DFT results

- La7ErNb24O72 (P1): r2SCAN meta-GGA (remark: 4f levels left out) calculated Eg 2.51 eV
- Na4MgSi2Se6 (C2): HSE06 hybrid DFT calculated Eg 3.76 eV [expt.: band gap 2.85 eV (UV-vis-NIR diffuse reflectance)]